DFT results

La4NiTe (space group P21/m)
functional: r2SCAN meta-GGA
theoretical band gap: 0.00 eV

Tl2FeP2O6 (space group C2/m)
functional: r²SCAN+U
theoretical band gap: 3.32 eV

NiSc2GeO6 (space group R3)
functional: HSE06 hybrid DFT
theoretical band gap: 5.37 eV

ThV2O6(SeO3) (space group Pbcm)
functional: HSE06 hybrid DFT
theoretical band gap: 3.63 eV

CaIn2Si2O8 (space group P21/c)
functional: HSE06 hybrid DFT
theoretical band gap: 4.64 eV

Ca6TiO8 (space group Fm-3m)
functional: GW (G0W0@r²SCAN)
theoretical band gap: 6.07 eV

NiTi(PO4)2 (space group R3)
functional: HSE06 hybrid DFT
theoretical band gap: 3.59 eV

Ba2Ca2OSe2F2 (space group I4/mmm)
functional: HSE06 hybrid DFT
theoretical band gap: 4.19 eV

Mg2Ga2Se2S3 (space group P-3m1)
functional: HSE06 hybrid DFT
theoretical band gap: 2.52 eV

BiMnVO5 (space group P-1)
functional: HSE06 hybrid DFT
theoretical band gap: 2.27 eV
measured: band gap 1.8 eV (powder, diffuse reflectance)

AgSbH2F8 (space group P-1)
functional: r²SCAN+rVV10
theoretical band gap: 2.89 eV

KF4 (space group P4/mbm)
functional: HSE06 hybrid DFT
theoretical band gap: 4.03 eV

Na4Ni5O10 (space group P-1)
functional: HSE06 hybrid DFT
theoretical band gap: 2.00 eV

Y2MgSn2 (space group Immm)
functional: HSE06 hybrid DFT
theoretical band gap: 0.00 eV

Cs2RbSnF6 (space group R-3m)
functional: r2SCAN meta-GGA
theoretical band gap: 2.58 eV

TiTaO4 (space group Pc)
functional: HSE06 hybrid DFT
theoretical band gap: 2.27 eV

cubic SrTiO3
functional: GW (G0W0@r²SCAN)
theoretical band gap: 3.58 eV
measured: band gap 3.3 eV (perovskite)

KNbTeO6 (space group Ima2)
functional: HSE06 hybrid DFT
theoretical band gap: 4.15 eV

ThS2 (space group Fm-3m)
functional: HSE06 hybrid DFT
theoretical band gap: 3.34 eV

Sc2S3 (space group Fddd)
functional: GW (G0W0@r²SCAN)
theoretical band gap: 2.50 eV
measured: band gap 2.8 eV

Ca3Bi2O7 (space group Cmc21)
functional: HSE06 hybrid DFT
theoretical band gap: 0.00 eV

MoCrNiRh (space group Pmmm)
functional: r2SCAN meta-GGA
theoretical band gap: 0.00 eV

C6H4HgN4S2 (space group C2/c)
functional: HSE06 hybrid DFT
theoretical band gap: 3.49 eV

ordered KBr0.5Cl0.5 (space group R-3m)
functional: HSE06 hybrid DFT
theoretical band gap: 5.86 eV

Ag3Sn2Ge3P6 (space group I-43m)
functional: HSE06 hybrid DFT
theoretical band gap: 0.50 eV

Cs5AtBr4 (space group Immm)
functional: HSE06 hybrid DFT
theoretical band gap: 4.51 eV

Rh5Zn2GaB2 (space group P4/mbm)
functional: r2SCAN meta-GGA
theoretical band gap: 0.00 eV

RhPd8Cu2 (space group C2/m)
functional: r2SCAN meta-GGA
theoretical band gap: 0.00 eV

Sr8Mg3FeMo4O24 (space group C2/m)
functional: HSE06 hybrid DFT
theoretical band gap: 1.11 eV

WPtCu (space group P4/nmm)
functional: r2SCAN meta-GGA
theoretical band gap: 0.00 eV

Nb2Co3Ni3 (space group Pmmm)
functional: r2SCAN meta-GGA
theoretical band gap: 0.00 eV

Sr2YCu2AlO7 (space group Ima2)
functional: HSE06 hybrid DFT
theoretical band gap: 2.77 eV